Simulation summary

crystal; space group; system; observed; functional; remark; result
fluorite titania; -; -; TiO2 (P42/mnm): volume 10.40 Å³/atom (diffraction); revPBE; -; volume per atom 9.6 Å³ per atom
hexagonal potassium bismuthide; P63/mmc, hexagonal; -; -; CHGNet 0.3.0+D3(BJ) (machine-learned potential); without LO-TO splitting; ω_max(Γ) 122 1/cm
ZnCd2F2Br4; Pmmm, orthorhombic; -; -; PBEsol+U; -; volume per atom 28.2 Å³ per atom
PaIr3; Pm-3m, cubic; -; -; DFT (r2SCAN); -; softest optical mode frequency at q = 0 (negative if unstable) 127.3 1/cm
ZnGeO2; P4mm, tetragonal; -; -; DFT-LDA; -; volume per atom 13.9 Å³ per atom
BaZrTe3; P63/mmc, hexagonal; -; -; DFT (PBE); -; volume per atom 35.1 Å³ per atom
Fe3PdPtNi; P3m1, trigonal; on the lattice of Fe3CoPtNi; -; DFT-LDA; -; calculated band-gap energy 0.00 eV
CuZr; Cm; -; -; DFT (PBEsol); doubtful; "lattice constant c 5.381 Å; minimum distance from Zr to its nearest neighbors 2.694 Å; distance from Zr to its farthest first-shell neighbor 3.353 Å"
Zr5Al2C3; R-3m; -; -; PET-MAD-S 1.6 (machine-learned potential); -; "GH 98.89 GPa; VRH-averaged elastic modulus E 235.9 GPa"
HfNb4C2N3; R3m, rhombohedral; -; -; DFT (PBE); -; DOS within ~0.2 eV of EF 0.395 states/eV per atom
CuAu-type NiPt; -; spins ferromagnetic; Ni0.5Pt0.5 (alloy, Fm-3m): ordered moment 0.28 μB (for Ni, magnetic diffuse neutron scattering); DFT (PBEsol); -; "DOS within ~0.4 eV of EF 1.458 states/eV per atom; electron spin polarization in an energy window around EF -36.42 %; largest atomic spin magnetic moment 0.683 Bohr magnetons"
TaGeSi; Fdd2, orthorhombic; +1.5% uniaxial strain along [100]; -; DFT (r2SCAN); -; "DOS within ~0.2 eV of EF 0.266 states/eV per atom; energy relative to the unstrained structure 3.515 meV atom⁻¹; uniaxial stress (+ tensile, − compressive) 4.862 GPa"
CoRuGeSi; P4mm, tetragonal; -; -; DFT (PBEsol); -; formation enthalpy -0.26 eV atom⁻¹
In2AlAs3; I-4m2, tetragonal; -; -; SCAN; -; calculated Eg (direct) 0.661 eV
Na2H8AsPO10; Pm; at 9 GPa; -; MACE-MPA-0 (machine-learned potential); -; volume per atom 8.8 Å³ per atom
TaTi2N3; R32, rhombohedral; -; -; PET-OMat-S (machine-learned potential); -; "GH 192.2 GPa; VRH-averaged elastic modulus E 468.6 GPa; single-crystal elastic constant C11 524.6 GPa; single-crystal elastic constant C12 126.6 GPa; single-crystal elastic constant C13 130.7 GPa; single-crystal elastic constant C33 701.5 GPa"
ZrTi3O8; Cm, monoclinic; +2.4% biaxial strain in the (100) plane; -; DFT (PBE); -; "lattice parameter along the a axis 12.32 Å; unit cell dimension b 3.915 Å; lattice constant c 6.905 Å; density 3.801 g/cc; avg. NN distance rNN 1.894 Å; minimum distance from O to its nearest neighbors 1.784 Å"
ScAlN2; P4/mmm; -; -; rVV10; without LO-TO splitting; ω_max(Γ) 617 1/cm
VWS4; P-6m2, hexagonal; -; -; DFT (PBE); doubtful: it includes the strain energy of another functional's geometry; formation enthalpy -0.89 eV atom⁻¹
1T-hafnium diselenide; P-3m1, trigonal; -1% biaxial strain in the (0001) plane; -; PET-MAD-S 1.6+D3(BJ) (machine-learned potential); without LO-TO splitting; ω_max(Γ) 237 1/cm
S (sulphur); Pm-3m, cubic; +1% uniaxial strain along [111]; -; AM05; -; "DOS within ~0.2 eV of EF 0.445 states/eV per atom; ⟨vF⟩ 15.12 10⁵ m/s"
MoAg; Pm-3m, cubic; -; -; DFT (r2SCAN); -; volume per atom 16.4 Å³ per atom
GaAlO3; Cc, monoclinic; -; -; DFT (PBE); -; formation enthalpy -2.33 eV atom⁻¹
CoNiSi4; P4/nmm, tetragonal; -; -; DFT (PBEsol); -; DOS within ~0.4 eV of EF 0.202 states/eV per atom